DFT results

r2SCANh run on c-hafnium(IV) nitride finished: calculated min. direct gap = 1.96 eV, calculated band gap with SOC = 1.85 eV, volumetric mass density = 13.06 g/cm3, energy above the lowest-energy combination of other phases = 87 meV atom⁻¹ [experimental value: band gap 1.8 eV (cubic Th3P4 type, nearly direct; spectroscopy combined with theory, soft X-ray spectroscopy), band gap 1.8 eV (at an unstated temperature, by x-ray absorption and emission), density 13.06 g/cm³ (cubic (c-Hf3N4))]
DFT-HSE06 run on BaTe2O6 (space group Cmcm, no. 63) finished: calculated min. direct gap = 4.03 eV, calculated band gap with SOC = 3.39 eV
DFT-HSE06 run on gallium niobate (space group C2/m, no. 12) finished: calculated min. direct gap = 5.41 eV
DFT-HSE06 run on calcium metagermanate (space group Cmcm, no. 63) finished: calculated min. direct gap = 4.53 eV, calculated band gap with SOC = 4.53 eV
DFT-HSE06 run on α'-Sr2SiO4 (space group Pnma) finished: calculated min. direct gap = 6.21 eV, calculated band gap with SOC = 6.21 eV, volumetric mass density = 4.54 g/cm3, energy above the lowest-energy combination of other phases = 9 meV atom⁻¹ [experimental value: density 4.506 g/cm³ (orthorhombic)]
HSE06+D3 run on CaB2C2 (space group I4/mcm) finished: calculated min. direct gap = 1.67 eV, volumetric mass density = 2.79 g/cm3, energy above the lowest-energy combination of other phases = -83 meV atom⁻¹
DFT-HSE06 run on Ga2TeS (space group P-6m2) finished: calculated min. direct gap = 0.67 eV, calculated band gap with SOC = 0.33 eV
DFT-HSE06 run on SrLaMgRuO6 (space group Pc, no. 7) finished: calculated min. direct gap = 2.74 eV